Q: What does PBEsol give for Fe2Co2PdNi3 in Pmm2 (+1% biaxial strain in the (001) plane)?
A: The cell length a is 3.595 angstrom, the b is 3.604 angstrom, the lattice parameter c is 6.962 angstrom, the ρ_calc is 9.426 g cm⁻³, the mean NN distance is 2.468 angstrom and the minimum first-shell distance around Pd is 2.540 angstrom.

Q: What does PBE give for La₂MnGa₃ in P6₃/mmc, no. 194?
A: The cell length a is 5.861 angstrom and the lattice parameter c is 8.694 angstrom.

Q: What does PBEsol give for Ag₃SbTe₄ in Pm3̄m, no. 221?
A: The cell length a is 5.872 angstrom, the ρ_calc is 7.837 g cm⁻³ and the mean NN distance is 2.936 angstrom.

Q: What does PBE give for ordered Sn₁.₅Ge₁.₅N₄ in R3̄m, no. 166?
A: The cell length a is 6.189 angstrom, the lattice parameter c is 15.12 angstrom, the ρ_calc is 6.817 g cm⁻³ and the mean NN distance is 2.000 angstrom.

Task: estimate the r2SCAN result for In₃NPAs in P3m1, no. 156.
Answer: cell length a 4.004 angstrom, lattice parameter c 9.942 angstrom, ρ_calc 5.586 g cm⁻³ and mean NN distance 2.385 angstrom

Q: What does LDA give for HfW₂VN₂ in P4mm, no. 99 (at 2 GPa)?
A: The cell length a is 3.056 angstrom, the lattice parameter c is 7.472 angstrom, the ρ_calc is 14.88 g cm⁻³, the mean NN distance is 2.115 angstrom, the minimum first-shell distance around N is 1.974 angstrom and the longest N bond length in the first coordination shell is 2.240 angstrom.

Q: What does PBE give for CrAs in Pnma, no. 62 (-2.4% biaxial strain in the (100) plane)?
A: The cell length a is 5.757 angstrom, the b is 3.491 angstrom, the lattice parameter c is 6.123 angstrom, the ρ_calc is 6.851 g cm⁻³, the mean NN distance is 2.451 angstrom and the minimum first-shell distance around As is 2.451 angstrom.
As measured, CrAs (Pnma) has a = 5.741, b = 3.486, c = 6.222 Å (diffraction, on the paper's own axes). As measured, unstrained CrAs (B31 (MnP type), Pnma) has a density of 6.81 g/cm³.

Task: estimate the PBE result for VFe2Rh in R-3m.
Answer: cell length a 5.194 angstrom and lattice parameter c 18.66 angstrom

Task: estimate the PBEsol result for low cristobalite (SiO₂).
Answer: cell length a 5.014 angstrom, ρ_calc 2.276 g cm⁻³, mean NN distance 1.630 angstrom and shortest Si–X distance (X any atom) 1.630 angstrom
In experiments on SiO2 (P43212), a = 4.97, c = 6.93 Å (low cristobalite) and the density is 2.3 g/cm³ (low cristobalite, 296 K).

Q: What does PBE give for TiFeO₃ in R3c, no. 161 (+1% biaxial strain in the (0001) plane)?
A: The cell length a is 5.166 angstrom, the lattice parameter c is 13.68 angstrom, the ρ_calc is 4.780 g cm⁻³, the mean NN distance is 1.945 angstrom, the minimum first-shell distance around Ti is 1.913 angstrom and the longest Ti bond length in the first coordination shell is 2.133 angstrom.
In the lab, unstrained TiFeO3 (LiNbO3-type, R3c) shows a = 5.124, c = 13.733 Å (natural grains in shocked meteorite, electron diffraction). In the lab, unstrained TiFeO3 (wangdaodeite (LiNbO3 type), R3c) shows a density of 4.9 g/cm³.

Q: What does PBE give for ordered Zr₀.₅Ti₀.₅N in R3̄m, no. 166 (+1.6% biaxial strain in the (0001) plane)?
A: The cell length a is 3.187 angstrom, the lattice parameter c is 30.27 angstrom, the ρ_calc is 6.253 g cm⁻³, the mean NN distance is 2.219 angstrom, the minimum first-shell distance around Zr is 2.272 angstrom and the longest Zr bond length in the first coordination shell is 2.282 angstrom.

Task: estimate the LDA result for CuCr2Se4 in Fd-3m.
Answer: cell length a 10.09 angstrom, ρ_calc 6.245 g cm⁻³ and mean NN distance 2.350 angstrom
When it is measured, a = 10.337 Å (spinel, X-ray diffraction) and the density is 5.818 g/cm³ (spinel, ceramic, X-ray density).

Task: estimate the PBEsol result for calcite-type FeCO₃.
Answer: cell length a 4.675 angstrom, lattice parameter c 14.89 angstrom, ρ_calc 4.096 g cm⁻³, mean NN distance 1.457 angstrom, minimum first-shell distance around Fe 2.110 angstrom and longest Fe bond length in the first coordination shell 2.110 angstrom
Measurements on it find a = 4.693, c = 15.386 Å (siderite) and a density of 3.9 g/cm³ (siderite, given as specific gravity).

Task: estimate the PBE result for Sr2Mn3Ge5 in Ibam.
Answer: cell length a 10.32 angstrom, b 12.63 angstrom and lattice parameter c 6.119 angstrom

Task: estimate the PBEsol result for GaAlO₃ in R3, no. 146.
Answer: cell length a 4.907 angstrom, lattice parameter c 13.83 angstrom, ρ_calc 5.000 g cm⁻³ and mean NN distance 1.881 angstrom

Task: estimate the PBEsol result for Cu₂ZnZrS₄ in I4̄2m, no. 121 (-2.25% uniaxial strain along [001]).
Answer: cell length a 5.481 angstrom, lattice parameter c 10.26 angstrom, ρ_calc 4.439 g cm⁻³, mean NN distance 2.303 angstrom, minimum first-shell distance around S 2.280 angstrom and longest S bond length in the first coordination shell 2.425 angstrom